Crystal & Symmetry & Case & observed & Theory & Remark & Result \\
\hline
4H-SiC & No. 186 & beryllium-on-silicon substitution, Wyckoff position 2b at (1/3, 2/3, 0.25) & - & DD-RSH-CAM & - & photoluminescence linewidth at 300 K for recombination of a conduction-band electron with the defect in charge state -1 0.55 eV \\
tetragonal hafnium zirconium oxide HfZrO4 & No. 115 & V_{O} migration, ion charge: -2, path: the easiest & - & HSE06 on a learned potential's paths & - & migration energy 0.19 eV \\
gallium nitride GaN & - & defect pair of a lithium-on-gallium substitution and a calcium-on-gallium substitution & - & DFT-HSE06 & - & binding energy Eb for (Ca_{Ga}-Li_{Ga})^-2 from Ca_{Ga}^-1 + Li_{Ga}^-1 (positive = bound) 0.06 eV; binding energy Eb for (Ca_{Ga}-Li_{Ga})^-3 from Ca_{Ga}^-1 + Li_{Ga}^-2 (positive = bound) -0.94 eV \\
tetragonal platinum sulfide PtS & No. 131 & - & volume = 18.36 Å³/atom (diffraction) & DFT-r2SCAN & - & mean atomic volume 18.7 Å³ per atom \\
lithium tantalum oxide LiTaO3 & - & V_{O} migration, rhombohedral, +2 charge state & - & CCSD(T) embedded in RPA+ & not checked against measurements & activation energy for one hop over the second-shortest distance (2.79 Å) 1.24 eV \\
CaF2 & Fm-3m & O on F's site & - & DD-RSH-CAM & - & (0/-1) charge transition level above the VBM 7.52 eV; (0/-1) charge transition level below the CBM 5.82 eV \\
monoclinic gallium chloride GaCl & No. 12 & - & - & r²SCAN+rVV10 & - & interlayer distance in the bulk crystal 5.28 angstrom; shortest interlayer contact 3.30 angstrom \\
tetragonal magnesium cadmium zinc sulfide Mg2CdZnS4 & No. 121 & vacancy on the magnesium sublattice, at the allowed chemical potentials that minimize its formation energy & - & r²SCAN with HSE06 band edges & - & E_form at the VBM (q = -2) 5.66 eV \\
monoclinic BiCdS2Br & No. 12 & cadmium-on-bismuth antisite, at the allowed chemical potentials that minimize its formation energy & - & r²SCAN with HSE06 band edges & - & E_form at the VBM (q = +1) 1.39 eV; E_form at the VBM (q = 0) 1.87 eV; E_form at the VBM (q = -1) 2.38 eV \\
hexagonal YPdIn intermetallic & No. 189 & (11-20) facet, outermost layer 2 In, subsurface 3 Pd & - & DFT-r2SCAN & - & workfunction 3.95 eV \\
monoclinic Lu2Si2O7 & No. 12 & aluminum-on-silicon substitution & - & r²SCAN with HSE06 band edges & - & E_ZPL (electron capture, initial charge 0) 5.19 eV; dFC (electron capture, initial charge state 0) 0.89 eV; mean phonon energy of the q → q − 1 electron-capture transition with q = 0 63 meV; Huang–Rhys factor S (lower bound, electron capture, q = 0) 14.0; classical barrier for nonradiative electron capture in the 0 charge state 5.18 eV; PL peak position for radiative electron capture by the 0 charge state 4.30 eV \\
Cu3MgFe2O8 & R-3m & (10-11) surface, ending in half a plane of Cu over Fe & - & DFT-r2SCAN & - & mean tensile surface stress (τ11 + τ22)/2 0.3 N/m \\
monoclinic magnesium chromium oxide MgCrO4 (110) & No. 12 & outermost layer a half-occupied layer of O, subsurface a half-occupied layer of O and Cr, from the bulk band edges & - & DFT-r2SCAN & - & ionization potential (IP) 8.65 eV \\
G-phase MnAl12 (100) & - & outermost layer 4 Al, subsurface MnAl4 & - & DFT-r2SCAN & - & Mn magnetic moment (topmost sites, within atomic spheres) 2.76 μB \\
cubic strontium ytterbium rhenium oxide Sr2YbReO6 (111) & No. 225 & outermost layer Yb, subsurface SrO3 & - & DFT-r2SCAN & - & workfunction 2.40 eV \\
trigonal Ba6PtRu2O12Cl2 (0001) & No. 164 & outermost layer Cl, subsurface Ba, from the bulk band edges & - & DFT-r2SCAN & - & ionization potential (IP) 4.47 eV \\